{"formula": "KCdAsCl6", "sg": "P312", "xc": "r2SCAN+rVV10", "Vzz at the K nucleus [×10²¹ V/m²]": -0.55, "EFG asymmetry (K)": 0.00, "K NQCC (absolute value) [MHz]": 0.800, "position of the highest-frequency peak in the potassium NQR spectrum [MHz]": 0.400, "Vzz at the Cd nucleus [×10²¹ V/m²]": 1.09, "EFG asymmetry (Cd)": 0.00}
{"formula": "Sr2Ag3Au2", "sg": "C2/m", "xc": "DFT-r2SCAN", "Vzz at the Sr nucleus [×10²¹ V/m²]": 3.40, "EFG asymmetry (Sr)": 0.71, "Sr NQCC (absolute value) [MHz]": 25.0, "position of the highest-frequency peak in the strontium NQR spectrum [MHz]": 4.00}
{"formula": "ScZn2", "sg": "P63/mmc", "xc": "DFT-r2SCAN", "Vzz at the Sc nucleus [×10²¹ V/m²]": 0.33, "EFG asymmetry (Sc)": 0.00, "Sc NQCC (absolute value) [MHz]": 1.77, "position of the highest-frequency peak in the scandium NQR spectrum [MHz]": 0.379}
{"formula": "La2Pt4AuAl3", "sg": "P-4m2", "xc": "DFT-r2SCAN", "Vzz at the La nucleus [×10²¹ V/m²]": 6.02, "EFG asymmetry (La)": 0.99, "La NQCC (absolute value) [MHz]": 30.0, "position of the highest-frequency peak in the lanthanum NQR spectrum [MHz]": 5.75}
{"formula": "TlGaCr2O8", "sg": "P-3m1", "xc": "DFT-r2SCAN", "Vzz at the Tl nucleus [×10²¹ V/m²]": -8.72, "EFG asymmetry (Tl)": 0.00, "Vzz at the Ga nucleus [×10²¹ V/m²]": -0.53, "EFG asymmetry (Ga)": 0.00, "Ga NQCC (absolute value) [MHz]": 2.19, "position of the highest-frequency peak in the gallium NQR spectrum [MHz]": 1.09}
{"formula": "CrPSe4", "sg": "P-1", "xc": "r2SCAN+rVV10", "Vzz at the Cr nucleus [×10²¹ V/m²]": -0.73, "EFG asymmetry (Cr)": 0.53, "Cr NQCC (absolute value) [MHz]": 2.64, "position of the highest-frequency peak in the chromium NQR spectrum [MHz]": 1.38, "Vzz at the P nucleus [×10²¹ V/m²]": -2.44, "EFG asymmetry (P)": 0.51}
{"formula": "CaPdCuSi2", "sg": "I-4m2", "xc": "DFT-r2SCAN", "Vzz at the Ca nucleus [×10²¹ V/m²]": 0.08, "EFG asymmetry (Ca)": 0.00, "Ca NQCC (absolute value) [MHz]": 0.077, "position of the highest-frequency peak in the calcium NQR spectrum [MHz]": 0.017, "Vzz at the Pd nucleus [×10²¹ V/m²]": 1.26, "EFG asymmetry (Pd)": 0.00}
{"formula": "Hf4MnGa3", "sg": "Pmm2", "xc": "DFT-r2SCAN", "Vzz at the Mn nucleus [×10²¹ V/m²]": -3.16, "EFG asymmetry (Mn)": 0.82, "Mn NQCC (absolute value) [MHz]": 25.2, "position of the highest-frequency peak in the manganese NQR spectrum [MHz]": 6.86}
{"formula": "monazite-type strontium chromate(VI)", "xc": "DFT-r2SCAN", "Vzz at the Sr nucleus [×10²¹ V/m²]": 5.27, "EFG asymmetry (Sr)": 0.30, "Sr NQCC (absolute value) [MHz]": 38.9, "position of the highest-frequency peak in the strontium NQR spectrum [MHz]": 6.43, "Vzz at the Cr nucleus [×10²¹ V/m²]": 1.57, "EFG asymmetry (Cr)": 0.93, "measured": "field gradient asymmetry 0.33 (for Sr, by nuclear magnetic resonance), quadrupole coupling 35 MHz (for Sr, for ⁸⁷Sr, by nuclear magnetic resonance)"}
{"formula": "ZrZnAl", "sg": "P-6m2", "xc": "DFT-r2SCAN", "Vzz at the Zr nucleus [×10²¹ V/m²]": -11.6, "EFG asymmetry (Zr)": 0.00, "Zr NQCC (absolute value) [MHz]": 49.3, "position of the highest-frequency peak in the zirconium NQR spectrum [MHz]": 14.8, "Vzz at the Zn nucleus [×10²¹ V/m²]": 3.51, "EFG asymmetry (Zn)": 0.00}
{"formula": "CsPt4O8", "sg": "R-3m", "xc": "DFT-r2SCAN", "Vzz at the Cs nucleus [×10²¹ V/m²]": -8.11, "EFG asymmetry (Cs)": 0.00, "Cs NQCC (absolute value) [MHz]": 0.673, "position of the highest-frequency peak in the cesium NQR spectrum [MHz]": 0.144}
{"formula": "Ba3PdBi", "sg": "P21/m", "xc": "r2SCAN+rVV10", "Vzz at the Pd nucleus [×10²¹ V/m²]": -2.07, "EFG asymmetry (Pd)": 0.35, "Pd NQCC (absolute value) [MHz]": 33.1, "position of the highest-frequency peak in the palladium NQR spectrum [MHz]": 9.70, "Vzz at the Bi nucleus [×10²¹ V/m²]": -14.5, "EFG asymmetry (Bi)": 0.13}
{"formula": "C15H14ClN3O5", "sg": "P-1", "xc": "r2SCAN+rVV10", "Vzz at the Cl nucleus [×10²¹ V/m²]": 35.2, "EFG asymmetry (Cl)": 0.17, "Cl NQCC (absolute value) [MHz]": 69.5, "position of the highest-frequency peak in the chlorine NQR spectrum [MHz]": 34.9}
{"formula": "RbLiUSe3", "sg": "Cmcm", "xc": "r2SCAN+rVV10", "Vzz at the Rb nucleus [×10²¹ V/m²]": 1.50, "EFG asymmetry (Rb)": 0.07, "Rb NQCC (absolute value) [MHz]": 4.86, "position of the highest-frequency peak in the rubidium NQR spectrum [MHz]": 2.43, "Vzz at the Li nucleus [×10²¹ V/m²]": 0.045, "EFG asymmetry (Li)": 0.96}
{"formula": "Co2Pd9Cu", "sg": "P4/mmm", "xc": "DFT-r2SCAN", "Vzz at the Co nucleus [×10²¹ V/m²]": -2.81, "EFG asymmetry (Co)": 0.00, "Co NQCC (absolute value) [MHz]": 28.6, "position of the highest-frequency peak in the cobalt NQR spectrum [MHz]": 6.12, "Vzz at the Cu nucleus [×10²¹ V/m²]": 0.25, "EFG asymmetry (Cu)": 0.00}
{"formula": "Ni2CoGe", "sg": "P4/mmm", "xc": "DFT-r2SCAN", "Vzz at the Ni nucleus [×10²¹ V/m²]": -4.99, "EFG asymmetry (Ni)": 0.40, "Ni NQCC (absolute value) [MHz]": 19.6, "position of the highest-frequency peak in the nickel NQR spectrum [MHz]": 10.0, "Vzz at the Co nucleus [×10²¹ V/m²]": 6.05, "EFG asymmetry (Co)": 0.49}
{"formula": "Sr4MgNb3O12", "sg": "Im-3m", "xc": "DFT-r2SCAN", "Vzz at the Sr nucleus [×10²¹ V/m²]": -2.08, "EFG asymmetry (Sr)": 0.00, "Sr NQCC (absolute value) [MHz]": 15.4, "position of the highest-frequency peak in the strontium NQR spectrum [MHz]": 2.56, "Vzz at the Mg nucleus [×10²¹ V/m²]": 0.00, "Vzz at the Nb nucleus [×10²¹ V/m²]": -11.5}
{"formula": "HgSc2Se4", "sg": "Fd-3m", "xc": "r2SCAN+rVV10", "Vzz at the Hg nucleus [×10²¹ V/m²]": 0.00, "Vzz at the Sc nucleus [×10²¹ V/m²]": -0.084, "EFG asymmetry (Sc)": 0.00, "Sc NQCC (absolute value) [MHz]": 0.449, "position of the highest-frequency peak in the scandium NQR spectrum [MHz]": 0.096, "Vzz at the Se nucleus [×10²¹ V/m²]": 16.0}
{"formula": "Tl2CuVCl6", "sg": "P-3m1", "xc": "r2SCAN+U+rVV10", "Vzz at the Tl nucleus [×10²¹ V/m²]": 1.74, "EFG asymmetry (Tl)": 0.00, "Vzz at the Cu nucleus [×10²¹ V/m²]": 6.44, "EFG asymmetry (Cu)": 0.00, "Cu NQCC (absolute value) [MHz]": 34.3, "position of the highest-frequency peak in the copper NQR spectrum [MHz]": 17.1}
{"formula": "bismuth metasilicate (Bi2SiO5)", "sg": "Pnma", "xc": "DFT-r2SCAN", "Vzz at the Si nucleus [×10²¹ V/m²]": 6.67, "EFG asymmetry (Si)": 0.16}
{"formula": "LiUO2(BO3)", "sg": "P21/c", "xc": "DFT-r2SCAN", "Vzz at the B nucleus [×10²¹ V/m²]": 3.01, "EFG asymmetry (B)": 0.16, "B NQCC (absolute value) [MHz]": 2.95, "position of the highest-frequency peak in the boron NQR spectrum [MHz]": 1.48}
{"formula": "ZnFeF5", "sg": "P-1", "xc": "r2SCAN+U", "Vzz at the Zn nucleus [×10²¹ V/m²]": -6.48, "EFG asymmetry (Zn)": 0.65, "Zn NQCC (absolute value) [MHz]": 19.1, "position of the highest-frequency peak in the zinc NQR spectrum [MHz]": 5.35}
{"formula": "TlCd2NpO6", "sg": "R3", "xc": "DFT-r2SCAN", "Vzz at the Tl nucleus [×10²¹ V/m²]": 8.47, "EFG asymmetry (Tl)": 0.00}
{"formula": "Y3RuIn5", "sg": "P-62m", "xc": "DFT-r2SCAN", "Vzz at the Y nucleus [×10²¹ V/m²]": 2.57, "EFG asymmetry (Y)": 0.63, "Vzz at the Ru nucleus [×10²¹ V/m²]": -2.53, "EFG asymmetry (Ru)": 0.00, "Ru NQCC (absolute value) [MHz]": 28.1, "position of the highest-frequency peak in the ruthenium NQR spectrum [MHz]": 8.43}
{"formula": "CuPd4Se8", "sg": "R-3m", "xc": "DFT-r2SCAN", "Vzz at the Cu nucleus [×10²¹ V/m²]": 0.43, "EFG asymmetry (Cu)": 0.00, "Cu NQCC (absolute value) [MHz]": 2.31, "position of the highest-frequency peak in the copper NQR spectrum [MHz]": 1.15}
{"formula": "BaNiAs2", "sg": "Fmm2", "xc": "DFT-r2SCAN", "Vzz at the Ba nucleus [×10²¹ V/m²]": -6.80, "EFG asymmetry (Ba)": 0.02, "Ba NQCC (absolute value) [MHz]": 38.8, "position of the highest-frequency peak in the barium NQR spectrum [MHz]": 19.4, "Vzz at the Ni nucleus [×10²¹ V/m²]": 0.55, "EFG asymmetry (Ni)": 0.81}
{"formula": "Y4Ru2CuZn", "sg": "R-3m", "xc": "DFT-r2SCAN", "Vzz at the Cu nucleus [×10²¹ V/m²]": 0.18, "EFG asymmetry (Cu)": 0.00, "Cu NQCC (absolute value) [MHz]": 0.943, "position of the highest-frequency peak in the copper NQR spectrum [MHz]": 0.472, "Vzz at the Zn nucleus [×10²¹ V/m²]": -0.20, "EFG asymmetry (Zn)": 0.00}
{"formula": "Ti4Ga2CO", "sg": "P-3m1", "xc": "DFT-r2SCAN", "Vzz at the O nucleus [×10²¹ V/m²]": -0.88, "EFG asymmetry (O)": 0.00, "O NQCC (absolute value) [MHz]": 0.546, "position of the highest-frequency peak in the oxygen NQR spectrum [MHz]": 0.164}
{"formula": "Sc3Ga4Al2", "sg": "C2/m", "xc": "DFT-r2SCAN", "Vzz at the Al nucleus [×10²¹ V/m²]": 2.09, "EFG asymmetry (Al)": 0.12, "Al NQCC (absolute value) [MHz]": 7.40, "position of the highest-frequency peak in the aluminum NQR spectrum [MHz]": 2.21}
{"formula": "Au2Zn2Bi", "sg": "I4/mmm", "xc": "DFT-r2SCAN", "Vzz at the Zn nucleus [×10²¹ V/m²]": 0.44, "EFG asymmetry (Zn)": 0.00, "Zn NQCC (absolute value) [MHz]": 1.30, "position of the highest-frequency peak in the zinc NQR spectrum [MHz]": 0.389, "Vzz at the Bi nucleus [×10²¹ V/m²]": -4.55, "EFG asymmetry (Bi)": 0.00}
{"formula": "Sr2La3Co4FeO15", "sg": "R3m", "xc": "r2SCAN+U", "Vzz at the Fe nucleus [×10²¹ V/m²]": 0.03}
{"formula": "K2PtTe2", "sg": "Immm", "xc": "r2SCAN+rVV10", "Vzz at the K nucleus [×10²¹ V/m²]": 1.01, "EFG asymmetry (K)": 0.81, "K NQCC (absolute value) [MHz]": 1.48, "position of the highest-frequency peak in the potassium NQR spectrum [MHz]": 0.817, "Vzz at the Te nucleus [×10²¹ V/m²]": -32.8, "EFG asymmetry (Te)": 0.29}